{"formula": "bcc In", "xc": "PBE+D3", "cell volume per atom [Å^3/atom]": 27.1, "lab value": "In (I4/mmm): volume 26.14 Å³/atom (diffraction)"}
{"formula": "vacancy-ordered double perovskite Cs2SnBr6", "sg": "Fm-3m", "xc": "DFT-PBEsol", "cell volume per atom [Å^3/atom]": 35.1}
{"formula": "ordered Sb₂S₁.₅Te₁.₅", "sg": "P2₁/m", "xc": "r2SCAN+D3(BJ)", "cell volume per atom [Å^3/atom]": 29.3}
{"formula": "WTe₂", "sg": "Pmn2₁", "xc": "rev-vdW-DF2", "cell volume per atom [Å^3/atom]": 26.0}
{"formula": "AlBN₂", "sg": "R3m", "xc": "DFT-PBEsol", "cell volume per atom [Å^3/atom]": 8.2}
{"formula": "ordered Ga₀.₇₅Al₀.₂₅As₀.₇₅Sb₀.₂₅", "sg": "P3m1", "xc": "PET-OMAD-S (machine-learned potential)", "cell volume per atom [Å^3/atom]": 24.2}
{"formula": "zinc-blende SiGe", "sg": "F-43m", "xc": "DFT-PBE", "cell volume per atom [Å^3/atom]": 22.1}
{"formula": "RuIr", "sg": "P4/mmm", "xc": "DFT-PBEsol", "cell volume per atom [Å^3/atom]": 13.7}
{"formula": "ordered GaP₀.₅As₀.₅", "sg": "C2", "xc": "DFT-r2SCAN", "cell volume per atom [Å^3/atom]": 21.5}
{"formula": "Na₂PdF₄", "sg": "P2₁/c", "xc": "vdW-DF-C09", "cell volume per atom [Å^3/atom]": 13.8}
{"formula": "Hf2TiSe6", "sg": "C2/m", "xc": "optB88-vdW", "cell volume per atom [Å^3/atom]": 24.5}
{"formula": "ZrGeSi₄O₁₂", "sg": "C222", "xc": "DFT-PBEsol", "cell volume per atom [Å^3/atom]": 15.8}